Computed values

[r2SCAN] V2AlC (P63/mmc), MAX-phase structure: unit-cell parameter a = 2.885 Å, unit-cell parameter c = 13.115 Å; vs measured: a = 2.91, c = 13.19 Å (MAX phase)
[r²SCAN+rVV10] wurtzite GaN with 25% Zn and 25% Ge on the cation sublattice, zero stress, one Ga24Zn12Ge12N48 special quasirandom structure (SQS) (remark: not checked against measurements): a lattice parameter = 3.182 Å, c lattice parameter = 5.185 Å
[r²SCAN+rVV10] cubic rocksalt (B1) Al0.75Sc0.25N with calcium and zirconium substituting 8.33% and 8.33% of the cations, respectively, zero stress, one Al28Sc12Zr4Ca4N48 special quasirandom structure (SQS) (remark: not checked against measurements): a lattice parameter = 4.306 Å
[LDA] rock salt Al0.67Sc0.33N with Ca on 4.17% of the cation sites and Ti on 4.17% of the cation sites, stress-free, one quasi-random Al28Sc16Ti2Ca2N48 cell (remark: not checked against measurements): a lattice parameter = 4.218 Å
[r2SCAN] zinc blende AlN with Sr on 4.17% of the cation sites and Zr on 4.17% of the cation sites, stress-free, one quasi-random Al44Sr2Zr2N48 cell (remark: not checked against measurements): a lattice parameter = 4.443 Å
[LDA] NaCl-type MgO supercell (16 f.u.) with 1 Sc substituting for Mg and 1 N substituting for O, most favorable arrangement found, cell and ions relaxed, space group I4mm, referred to pseudo-cubic axes a ≤ b ≤ c (remark: not checked against measurements): unit cell parameter a = 4.189 Å, unit-cell dimension b = 4.189 Å, unit cell parameter c = 4.193 Å, formula-unit volume = 18.40 Å3
[r²SCAN+rVV10] layered hexagonal GaN co-doped with 25 cat% Zn and 8.33 cat% Mo, held flat, zero stress, one Ga32Zn12Mo4N48 special quasirandom structure (SQS) (remark: not checked against measurements): a lattice parameter = 3.336 Å, c lattice parameter = 4.727 Å
[r2SCAN] layered hexagonal (held flat) ZnO with Li on 8.33% of the cation sites and B on 8.33% of the cation sites, stress-free, one quasi-random Zn40Li4B4O48 cell (remark: not checked against measurements): a lattice parameter = 3.351 Å, c lattice parameter = 4.533 Å
[PBEsol] AlCo (Pm-3m), with an isotropic external pressure maintained at 4 GPa: unit-cell parameter a = 2.805 Å; vs measured: AlCo (CsCl type, Pm-3m) at ambient pressure: a = 2.85 Å
[LDA] oxygen-deficient Sc-doped rutile TiO2 (2 Ti-site Sc and 1 O vacancy in 8 f.u.), pseudomorphic (110) film on SnO2, lowest-energy arrangement identified, monoclinic Cm, parent rutile axes, a ≤ b (remark: not checked against measurements; for one orientation of the dopants; the film keeps a shear from its dopants' order): unit cell parameter a = 4.560 Å, unit-cell dimension b = 4.619 Å, unit cell parameter c = 3.194 Å
[r2SCAN] layered hexagonal AlN co-doped with 8.33 cat% Mg and 8.33 cat% Ti, held flat, Al40Mg4Ti4N48 SQS supercell, one configuration, coherent with wurtzite (0001) at +2% biaxial strain (remark: not checked against measurements): a lattice parameter = 3.214 Å, c lattice parameter = 4.320 Å
[r²SCAN+rVV10] (Hf, C)-codoped Al0.75Sc0.25N in the layered hexagonal structure (buckling fixed at zero, 4.17% cation and 4.17% anion substitution, respectively), zero stress, one Al34Sc12Hf2C2N46 special quasirandom structure (SQS) (remark: not checked against measurements): a lattice parameter = 3.411 Å, c lattice parameter = 4.310 Å
[LDA] rutile TiO2 with 4 P for Ti and 1 Ti vacancy in 12 formula units, lowest arrangement found, stress-free, space group C2, the ideal rutile cell's axes a ≤ b (remark: not checked against measurements; the rutile cell is partly reconstructed): unit cell parameter a = 4.507 Å, unit-cell dimension b = 4.521 Å, unit cell parameter c = 3.342 Å, formula-unit volume = 33.03 Å3, max(abs(α − 90°), abs(β − 90°), abs(γ − 90°)) = 14.1 °
[PBEsol] Sn4AuNi2 (R-3m): unit-cell parameter a = 4.218 Å, unit-cell parameter c = 26.4773 Å; vs measured: a = 4.226 Å (diffraction)
[PBEsol] periodically repeated stack of (100)-oriented TiO2 and SiO2 layers on a common anatase lattice, 2/2 SL, fully relaxed, P2/m, a, b, c as in undistorted anatase (remark: not checked against measurements): unit cell parameter a = 3.562 Å, unit-cell dimension b = 3.616 Å, unit cell parameter c = 9.884 Å, formula-unit volume = 31.79 Å3, max(abs(α − 90°), abs(β − 90°), abs(γ − 90°)) = 2.6 °
[r2SCAN] zinc blende Al0.75Sc0.25N with Zn on 8.33% of the cation sites and Ti on 8.33% of the cation sites, stress-free, one quasi-random Al28Sc12Ti4Zn4N48 cell (remark: not checked against measurements): a lattice parameter = 4.532 Å
[r2SCAN] polar Pca2₁ phase of HfO2 with 6.25 cat.% Lu and compensating vacancies on 1.56% of O sites, (111) epitaxial film, 0% biaxial strain, alloy modeled by one Hf30Lu2O63 SQS (remark: not checked against measurements): a lattice parameter = 5.250 Å, cell length b = 5.041 Å, c lattice parameter = 5.090 Å
[RPBE] GaPtZr (P-62m) (remark: the lattice has imaginary phonons at 295 K in one or more functionals): unit-cell parameter a = 7.231 Å, unit-cell parameter c = 3.6249 Å
[LDA] oxygen-deficient Al-doped rutile TiO2 (2 Ti-site Al and 1 O vacancy in 8 f.u.), min-energy config. found, (110) film, 50% of full strain to SnO2 lattice, SG Cm, ideal rutile axes, a ≤ b (remark: not checked against measurements; the film keeps a shear from its dopants' order): unit cell parameter a = 4.505 Å, unit-cell dimension b = 4.505 Å, unit cell parameter c = 3.060 Å
[LDA] rock salt Al0.67Sc0.33N with P on 2.08% of the anion sites, zero stress, one Al32Sc16PN47 special quasirandom structure (SQS) (remark: not checked against measurements): a lattice parameter = 4.200 Å
[r²SCAN+rVV10] oxygen-deficient Y-doped rutile TiO2 (2 Ti-site Y and 1 O vacancy in 8 f.u.), (101) epilayer commensurately strained on SnO2, most stable atomic arrangement identified, sp. gr. P1, crystallographic axes of ideal rutile (remark: not checked against measurements; the film keeps a shear from its dopants' order): unit cell parameter a = 4.769 Å, unit-cell dimension b = 4.756 Å, unit cell parameter c = 3.140 Å
[r²SCAN+rVV10] zinc blende ZnO with Mn on 4.17% of the cation sites, stress-free, one quasi-random Zn46Mn2O48 cell (remark: not checked against measurements): a lattice parameter = 4.546 Å
[r²SCAN+rVV10] AlN with 8.33% cation-site Y doping in the layered-hexagonal (h-BN-type) phase, layers held planar, Al44Y4N48 SQS supercell, one configuration, coherent with wurtzite (0001) at 0% biaxial strain (remark: not checked against measurements): a lattice parameter = 3.166 Å, c lattice parameter = 4.520 Å
[r²SCAN+rVV10] rock salt ZnO with Na on 4.17% of the cation sites and In on 4.17% of the cation sites, stress-free, one quasi-random Zn44Na2In2O48 cell (remark: not checked against measurements): a lattice parameter = 4.280 Å
[r²SCAN+rVV10] perovskite CaTiO3 with 2 Er for Ti and 1 O vacancy in 8 formula units, lowest arrangement found, stress-free, space group P1, pseudocubic axes a ≤ b ≤ c (remark: not checked against measurements): unit cell parameter a = 3.857 Å, unit-cell dimension b = 3.867 Å, unit cell parameter c = 3.992 Å, formula-unit volume = 59.53 Å3, ⟨B–X–B⟩ angle (B = octahedral cation, X = bridging anion) = 148.1 °, max(abs(α − 90°), abs(β − 90°), abs(γ − 90°)) = 0.5 °
[LDA] layered hexagonal AlN co-doped with 12.5 cat% Sr and 12.5 cat% Hf, held flat, zero stress, one Al36Sr6Hf6N48 special quasirandom structure (SQS) (remark: not checked against measurements): a lattice parameter = 3.493 Å, c lattice parameter = 4.242 Å
[r2SCAN] polar Pca2₁ phase of Hf0.5Zr0.5O2 with 6.25 cat.% K and compensating vacancies on 4.69% of O sites, zero stress, one Hf15Zr15K2O61 special quasirandom structure (SQS) (remark: not checked against measurements; a more distorted form of the stress-free polar phase is lower): a lattice parameter = 5.283 Å, cell length b = 5.040 Å, c lattice parameter = 5.135 Å
[r²SCAN+rVV10] zinc-blende phase of AlN in which magnesium substitution for 18.8% of the cations is compensated by vacancies on 6.25% of the nitrogen sublattice, zero stress, one Al39Mg9N45 special quasirandom structure (SQS) (remark: not checked against measurements): a lattice parameter = 4.451 Å
[LDA] sphalerite-structure AlN:(Mg,Ge) with 12.5 at.% Mg and 12.5 at.% Ge relative to all cations, zero stress, one Al36Mg6Ge6N48 special quasirandom structure (SQS) (remark: not checked against measurements): a lattice parameter = 4.386 Å
[LDA] zinc blende AlN with As on 8.33% of the anion sites, stress-free, Al48N44As4 cell (remark: not checked against measurements): a lattice parameter = 4.437 Å
[PBEsol] Sc-doped rocksalt Zn0.67Mg0.33O with Sc on 8.33% of cation sites and charge-compensating cation vacancies on 4.17%, zero stress, one Zn26Mg16Sc4O48 special quasirandom structure (SQS) (remark: not checked against measurements): a lattice parameter = 4.261 Å
[PBEsol] anatase-type TiO2 with Ti-site co-doping by 1 Ga and 1 Sb per 16 formula units, most stable configuration found, fully relaxed, Pm symmetry, ideal anatase axes, a ≤ b (remark: not checked against measurements): unit cell parameter a = 3.775 Å, unit-cell dimension b = 3.787 Å, unit cell parameter c = 9.615 Å, formula-unit volume = 34.36 Å3